DFT (r2SCAN) run on Zr6ZnBi2 [P-62m] finished: average volume per atom = 22.8 Å³ per atom
DFT (r2SCAN) run on InTa3O9 (102) surface [P21/m, #11] finished: γ_surf = 0.96 J/m2
r2SCAN, with independent particles run on Ca2AgIn [Fm-3m, #225] finished: extinction coefficient κ of the film at a wavelength of 193 nm = 1.58, index of refraction of the film at 193 nm = 1.10, film thickness required to reach an optical density of 3 at 193 nm = 71 nm
hybrid DFT (HSE06) run on NaCl-type RbBr finished: calculated minimum direct energy gap = 5.44 eV; vs experiment: band gap 7.7 eV (single crystal)
hybrid DFT (HSE06) run on calcite-type ScBO3 finished: average volume per atom = 10.0 Å³ per atom; vs experiment: volume 9.93 Å³/atom (diffraction)
DFT (r2SCAN) run on BaCuP [P63/mmc, #194] finished: formation energy from the elements = -0.89 eV atom⁻¹
r2SCAN+rVV10 run on CaCuAl4 (100) surface [Cmcm, #63] finished: work function = 4.04 eV
r2SCAN+rVV10 run on SrLa3Te4 [Cmmm, #65] finished: average volume per atom = 34.4 Å³ per atom